First-principles data

1. cubic perovskite CaVO3: PBE density of states within about 0.2 eV of the Fermi level 0.323 states/eV per atom, spin polarisation near the Fermi level 13.88 %
2. B2 CoAl (Pm-3m), +2.25% uniaxial strain along [001], other dimensions held: PBEsol density of states within about 0.2 eV of the Fermi level 0.434 states/eV per atom, energy relative to the unstrained cell 5.257 meV/atom, uniaxial stress, positive in tension 6.226 GPa
3. B1 lead selenide, uniaxial strain ε = +1% along [110]: LDA computed smallest direct gap 0.262 eV [observed: unstrained PbSe (rocksalt, Fm-3m): smallest direct gap 0.29 eV (300 K)]
4. CePd2Si2 (I4/mmm): PBEsol lattice constant a 4.132 Å, lattice constant c 9.990 Å, density 7.965 g/cm³, mean distance to the nearest neighbour 2.547 Å, shortest distance from Si to its first shell of neighbours 2.336 Å, longest distance from Si to its first shell of neighbours 2.457 Å [observed: a = 4.239, c = 9.889 Å (293 K, neutron powder diffraction)]
5. La2RuAlO6 (P4/mmm): SevenNet-l3i5 (machine-learned potential) volume 12 Å³ per atom
6. Hf3Mo3C4Si2 (P-3m1): PBEsol density of states within about 0.4 eV of the Fermi level 0.464 states/eV per atom
7. SnGe3SSe3 (Pm): revTPSS computed band gap 0.7 eV
8. Ge3Hf3N8 (P-6), -2% (0001) biaxial strain: r²SCAN computed band gap 2.0 eV